First-principles data

## HfTiZn2 in P4/mmm
GGA-PBEsol results
calculated HOMO-LUMO gap: 0.000 eV

## HfSe2 in R-3m, sheet, 1 layer
HSE12 results
calculated E_g: 1.55 eV
lab value: bulk HfSe2 (1T octahedral layered, P-3m1): band gap 1.13 eV